compound  space group  system  theory  remark  volume [Å³/atom]  measured
HgSnF6  P4/mmm  -  PBE+D3(BJ)  -  20.9  -
ilmenite-type MnGeO<sub>3</sub>  R-3  -  SevenNet-0 (machine-learned potential)  -  10.9  MnGeO3 (Pbca): volume = 12.20 Å³/atom (diffraction)
orthorhombic RbScMnF<sub>6</sub>  Imma  -  PBE+U  -  18.2  -
orthorhombic Ca<sub>2</sub>TaO<sub>4</sub>  Cmce  -  MACE-MPA-0 (machine-learned potential)  -  13.7  -
orthorhombic Re<sub>3</sub>B  Cmcm  uniaxial strain ε = -0.5% along [100]  DFT-PBEsol  -  12.2  unstrained Re3B (Cmcm): volume = 12.21 Å³/atom (diffraction)
gamma-Si<sub>3</sub>N<sub>4</sub>  -  at a pressure of 20 GPa  PBEsol+D3(BJ)  -  7.7  Si3N4 (P63/m) at ambient pressure: volume = 10.39 Å³/atom (200 K, diffraction)
monoclinic HfTiS<sub>2</sub>Se<sub>2</sub>  C2  -  DFT-PBEsol  -  27.4  -
rhombohedral Hf<sub>5</sub>Al<sub>2</sub>C<sub>3</sub>  R-3m  uniaxial strain ε = -3.6% along [11-20]  DFT-PBE  -  15.6  -
K2MnF6  Fm-3m  -  DFT-r2SCAN  -  14.8  -
hexagonal TiMn<sub>2</sub>  P6<sub>3</sub>/mmc  (0001) biaxial strain, ε = -1%  DFT-PBEsol  -  12.0  unstrained TiMn2 (P63/mmc): volume = 13.38 Å³/atom (diffraction)
Ga2Te5  I4/m  -  DFT-r2SCAN  -  32.6  -
tetragonal BaAl<sub>2</sub>HfO<sub>6</sub>  P4/mmm  -  DFT-PBEsol  -  10.3  -
cubic GeSe  -  at a pressure of 3 GPa  DFT-r2SCAN  -  21.2  GeSe (Pnma) at ambient pressure: volume = 22.91 Å³/atom (diffraction)
orthorhombic SiSe<sub>2</sub>  -  (100) biaxial strain, ε = -1.5%  DFT (LDA)  doubtful: it relaxed to a cell whose proportions differ from the given one's by over 8%  24.8  unstrained SiSe2 (Ibam): volume = 28.25 Å³/atom (diffraction)
rhombohedral PbRuAs<sub>2</sub>  R3m  at a pressure of 4 GPa  PET-OMat-S (machine-learned potential)  -  24.5  -
rhombohedral In<sub>4</sub>GaAs<sub>5</sub>  R3m  at a pressure of 1 GPa  DFT-PBEsol  -  26.7  -
Ti4VN5  R-3m  -  MACE-MPA-0 (machine-learned potential)  -  9.3  -
cubic Sn<sub>5</sub>C<sub>3</sub>  P-43m  -  PET-MAD-S 1.6 (machine-learned potential)  -  20.2  -
orthorhombic Ga<sub>5</sub>AlAs<sub>6</sub>  C222  (001) biaxial strain, ε = +2%  DFT-PBE  -  24.4  -
trigonal SnAs<sub>2</sub>CSe<sub>5</sub>  P3m1  -  rev-vdW-DF2  -  21.5  -
tetragonal MgZrO<sub>3</sub>  P4mm  -  SevenNet-0 (machine-learned potential)  -  14.7  -
GaAlP2  P3m1  -  PBEsol+D3(BJ)  -  20.1  -
trigonal Cd<sub>5</sub>HgS<sub>5</sub>Se  P3m1  at a pressure of 0.5 GPa  DFT-r2SCAN  -  25.8  -
orthorhombic Pb<sub>3</sub>VN<sub>3</sub>  Cmcm  -  PET-OMAD-S (machine-learned potential)  -  18.2  -
rhombohedral CoNiSi<sub>4</sub>  R-3m  uniaxial strain ε = -2% along [11-20]  DFT-PBEsol  -  12.6  -
trigonal Sn<sub>2</sub>PbSeTe<sub>2</sub>  P3m1  -  SevenNet-0 (machine-learned potential)  -  32.0  -
tetragonal ZnCu<sub>2</sub>  I4/mmm  -  PET-OMat-S (machine-learned potential)  -  12.6  -
ScAlO3  R3c  +2% uniaxial strain along [1-100]  DFT-PBEsol  -  9.8  unstrained ScAlO3 (Pnma): volume = 9.30 Å³/atom (293 K, diffraction)
monoclinic WTiV<sub>2</sub>O<sub>8</sub>  P2/m  uniaxial strain ε = +3% along [001]  DFT-PBE  -  10.7  -
rhombohedral AuFe  R-3m  -  DFT-PBE  -  15.3  -
ScInN2  C2/m  +1.6% biaxial strain in the (001) plane  PET-OMAD-S (machine-learned potential)  -  12.2  -
Pb2SnSeTe2  Imm2  -0.8% biaxial strain in the (010) plane  DFT-PBEsol  -  30.5  -